scheelite-type barium tungsten oxide in #88, +1.2% shear deformation between [110] and [001] by hybrid DFT (HSE06) (remark: without LO-TO splitting) → maximum zone-center phonon frequency (no LO-TO splitting) 959 cm⁻¹; vs experiment: unstrained BaWO4 (scheelite, I41/a): highest zone-centre phonon 926 cm⁻¹ (single crystal, 300 K, Raman scattering)
C1 Ge2 Hf3 Pt3 in #119, with the lattice vectors of Ti3Pt3Ge2C by DFT (r2SCAN) (remark: without LO-TO splitting) → maximum zone-center phonon frequency (no LO-TO splitting) 329 cm⁻¹
Ag1 S4 Sn2 Y1 in #10, -2% [001] uniaxial strain by DFT (r2SCAN) (remark: without LO-TO splitting) → maximum zone-center phonon frequency (no LO-TO splitting) 282 cm⁻¹
tetragonal hafnium dioxide, +2% [110] uniaxial strain by DFT (PBEsol) (remark: without LO-TO splitting) → maximum zone-center phonon frequency (no LO-TO splitting) 649 cm⁻¹; vs experiment: unstrained HfO2 (P21/c): highest zone-centre phonon 773 cm⁻¹ (Raman scattering)
B20 PdAl by PET-MAD-S 1.6 (machine-learned potential) (remark: without LO-TO splitting) → maximum zone-center phonon frequency (no LO-TO splitting) 322 cm⁻¹
Cu3Au-type MnNi3, -1% [110] uniaxial strain by MEAM (force field) (remark: without LO-TO splitting) → maximum zone-center phonon frequency (no LO-TO splitting) 324 cm⁻¹
Pd2 W1 in #71 by PET-OMAD-S (machine-learned potential) (remark: without LO-TO splitting) → maximum zone-center phonon frequency (no LO-TO splitting) 221 cm⁻¹
MoSi in P213 by vdW-DF-C09 (remark: without LO-TO splitting) → maximum zone-center phonon frequency (no LO-TO splitting) 445 cm⁻¹
Ca2 O3 Sr1 in #164 by PET-OMat-S (machine-learned potential) (remark: without LO-TO splitting) → maximum zone-center phonon frequency (no LO-TO splitting) 475 cm⁻¹
Ag4 Ca1 P2 in #65, biaxial ε∥ = +0.8%, (001) plane by hybrid DFT (HSE06) (remark: without LO-TO splitting) → maximum zone-center phonon frequency (no LO-TO splitting) 407 cm⁻¹
Ag3 Pd1 Sc4 in #123 by MACE-MPA-0 (machine-learned potential) (remark: without LO-TO splitting) → maximum zone-center phonon frequency (no LO-TO splitting) 183 cm⁻¹
S2 Se2 Sn1 Ti1 in #6, 4 GPa by rVV10 (remark: without LO-TO splitting) → maximum zone-center phonon frequency (no LO-TO splitting) 320 cm⁻¹
Cl1 Cs1 F6 in #148, biaxial ε∥ = -0.8%, (0001) plane by DFT (PBEsol) (remark: without LO-TO splitting) → maximum zone-center phonon frequency (no LO-TO splitting) 587 cm⁻¹
Ga7 P6 Sb1 in #160 by DFT (r2SCAN) (remark: without LO-TO splitting) → maximum zone-center phonon frequency (no LO-TO splitting) 384 cm⁻¹
palladium diantimonide in #58 by PET-MAD-S 1.6 (machine-learned potential) (remark: without LO-TO splitting) → maximum zone-center phonon frequency (no LO-TO splitting) 195 cm⁻¹
Co1 La2 Ni1 O6 in #148, +1.2% shear deformation between [11-20] and [1-100] by DFT (r2SCAN) (remark: without LO-TO splitting) → maximum zone-center phonon frequency (no LO-TO splitting) 579 cm⁻¹
B1 N3 Sr3 in #123 by DFT (r2SCAN) (remark: without LO-TO splitting) → maximum zone-center phonon frequency (no LO-TO splitting) 1697 cm⁻¹
LaNi2PN in Cmcm by DFT (PBEsol) (remark: without LO-TO splitting) → maximum zone-center phonon frequency (no LO-TO splitting) 522 cm⁻¹
Bi1 Cd1 Cs1 in #129 by DFT (r2SCAN) (remark: without LO-TO splitting) → maximum zone-center phonon frequency (no LO-TO splitting) 120 cm⁻¹
barium orthovanadate in #166, 4 GPa by DFT (r2SCAN) (remark: without LO-TO splitting) → maximum zone-center phonon frequency (no LO-TO splitting) 888 cm⁻¹
Pb1 S1 Se2 Te1 Zn3 in #8 by DFT (PBEsol) (remark: without LO-TO splitting) → maximum zone-center phonon frequency (no LO-TO splitting) 276 cm⁻¹
In1 Pd2 Pt1 in #123 by DFT (r2SCAN) (remark: without LO-TO splitting) → maximum zone-center phonon frequency (no LO-TO splitting) 192 cm⁻¹
N3 Ta1 W2 in #123 by MACE-MPA-0 (machine-learned potential) (remark: without LO-TO splitting) → maximum zone-center phonon frequency (no LO-TO splitting) 402 cm⁻¹
Al3 As1 Ga1 Sb3 in #156, uniaxially strained by +2.4% along [0001], zero transverse strain by PBEsol+D3(BJ) (remark: without LO-TO splitting) → maximum zone-center phonon frequency (no LO-TO splitting) 345 cm⁻¹